First-principles data

Task: estimate the r²SCAN+rVV10 result for I-Cu2WSe4.
Answer: mean atomic volume 23.5 Å³/atom

Task: estimate the a symmetry test for piezoelectricity result for HoCuSnCl6 (R-3).
Answer: absolute value of the piezoelectric charge constant d33 along the c axis 0.0 pC/N, maximum thickness-extensional electromechanical coupling k_t² 0.0 %, highest longitudinal piezoelectric charge constant 0.0 pC/N, largest e33 over all crystal orientations 0.00 C m⁻², maximum effective transverse piezoelectric coefficient e31,f 0.00 C m⁻² and g33,max 0 mV m/N

Task: estimate the r²SCAN+rVV10 result for Pd1 Se5 Ta2 (Cmcm, no. 63).
Answer: ħω_p (max) 1.24 eV and plasma frequency ratio (largest/intermediate) 2.5

Task: estimate the HSE06 hybrid DFT result for Cu4 Mg1 S3 (P-43m, no. 215).
Answer: E_f -0.24 eV atom⁻¹

Q: What does r2SCAN meta-GGA give for Cs1 F6 K1 Mg2 (Fm-3m, no. 225)?
A: The magnetic moment per atom is 0.00 μB/atom.

Q: What does PBEsol with the coupling to phonons give for Al1 Li1 Si1 (P4/nmm, no. 129)?
A: The linear specific heat coefficient is 1.83 mJ/(mol K²).

Q: What does r2SCAN meta-GGA give for Hf3 N4 (Fd-3m, no. 227)?
A: The mean atomic volume is 13.2 Å³/atom.
In experiments on Hf3 N4 (I-43d), the volume is 10.75 Å³/atom (diffraction).

Q: What does r²SCAN+U give for Co1 Ni2 O6 Rb1 (P-31m, no. 162)?
A: The magnetic moment per atom is 0.00 μB/atom.

Q: What does r²SCAN+rVV10 give for As1 Po2 Zr2 (R-3m, no. 166)?
A: The magnetic moment per atom is 0.00 μB/atom.

Task: estimate the r2SCAN meta-GGA result for NaSn3As4 (R-3m).
Answer: computed bandgap 0.00 eV

Task: estimate the PBEsol+U+V (U and V by linear response) result for Br2 Ni1 S2 Sn1 (R-3m, no. 166) (element: Ni).
Answer: maximum atomic moment m_max within PBEsol+U+V 1.61 Bohr magnetons

Task: estimate the r2SCAN meta-GGA result for CH2N2 (Fdd2, no. 43).
Answer: mean atomic volume 5.5 Å³/atom

Q: What does HSE06+D3 give for Bi1 Sb1 Te3 (R3m, no. 160)?
A: The E_f is -0.19 eV atom⁻¹.

Q: What does DD-r²SCANH with spin-orbit coupling give for Cs1 Ga1 Te2 (C2/c, no. 15)?
A: The computed bandgap is 2.48 eV.

Task: estimate the HSE06 hybrid DFT result for B3 Ba1 H1 O6 (P21, no. 4).
Answer: computed bandgap 6.90 eV

Q: What does r²SCAN+rVV10 give for Cl2 Ge3 Te2 (R-3m, no. 166)?
A: The magnetic moment per atom is 0.00 μB/atom.

Task: estimate the PBEsol, at 300 K with vibrations result for B1 Ta1 (Pnma, no. 62).
Answer: atomic volume at 300 K with phonon contributions (PBEsol) 11.20 Å³/atom
In experiments on B1 Ta1 (Cmcm), the volume is 11.21 Å³/atom (diffraction).

Q: What does HSE06 hybrid DFT give for Au2 Cs1 K1 (Fm-3m, no. 225)?
A: The computed bandgap is 0.50 eV.

Q: What does r2SCAN meta-GGA give for Au1 Si1 Y1 (P63/mmc, no. 194)?
A: The mass density is 8.40 g/cm^3, the E_compound − E_competing phases is -29 meV per atom, the atomisation energy per atom is 4.99 eV atom⁻¹ and the Fermi-level density of states is 0.44 per eV per atom.

Q: What does PBEsol with the coupling to phonons give for Lu1 Pd2 Sn1 (Fm-3m, no. 225)?
A: The linear specific heat coefficient is 6.81 mJ/(mol K²).

Task: estimate the r²SCAN+rVV10 result for Mn1 Te2 V1 (R-3m, no. 166).
Answer: computed bandgap 0.45 eV

Q: What does PBEsol, fully quasi-harmonic give for B2 C2 La1 (I4/mcm, no. 140)?
A: The PBEsol orientation-averaged coefficient of linear thermal expansion α at 300 K in the full quasiharmonic approximation is 5.2 10⁻⁶/K.

Q: What does r2SCAN meta-GGA give for Au1 Cs4 Sb1 (Cmcm, no. 63)?
A: The mean atomic volume is 47.2 Å³/atom.

Task: estimate the rev-vdW-DF2 result for Hg5 O2 (P-1, no. 2).
Answer: mass density 12.00 g/cm^3 and Fermi-level density of states 0.13 per eV per atom

Q: What does r2SCAN meta-GGA give for Ba1 K1 Nb2 O6 (Fm-3m, no. 225)?
A: The magnetic moment per atom is 0.00 μB/atom.

Q: What does r2SCAN meta-GGA give for Br2 Cl2 Ge1 Pb1 (P21/m, no. 11)?
A: The electronic contribution to the dielectric constant is 5.25.

Q: What does r²SCAN, of the electrons alone, at long wavelengths give for Al2 B2 Na2 O7 (P-31c, no. 163)?
A: The optical index n is 1.546 and the n_max − n_min is 0.078.

Task: estimate the r²SCAN+rVV10 result for Ac1 Cu1 Sb2 (P4/nmm, no. 129).
Answer: mean atomic volume 26.6 Å³/atom

Q: What does PBEsol, harmonic give for Ge1 Li1 (P4/mmm, no. 123)?
A: The PBEsol frequency of the lowest zone-center optical mode (imaginary given as negative) is 243 cm⁻¹, the GGA-PBEsol frequency of the top Gamma-point phonon excluding the LO shift is 362 cm⁻¹, the lowest cell-doubling zone-boundary phonon frequency from PBEsol (imaginary frequencies given as negative) is 75 cm⁻¹, the PBEsol minimum phonon frequency ω_min (negative if imaginary, otherwise set to 0) is 0 cm⁻¹, the maximum phonon frequency (PBEsol) is 397 cm⁻¹ and the centroid of the PBEsol phonon density of states is 214 cm⁻¹.

Q: What does r2SCAN meta-GGA give for Ca7 Pd2 Sr1 (P4mm, no. 99)?
A: The E_f is -0.31 eV atom⁻¹.

Q: What does HSE06 hybrid DFT give for O5 Te1 W1 (Cc, no. 9)?
A: The computed bandgap is 3.46 eV.

Q: What does a fit to the RPA's screening (on r²SCAN's bands) give for Cl6 Cs2 In1 Na1 (Fm-3m, no. 225)?
A: The range-separation parameter is 1.27 Å⁻¹.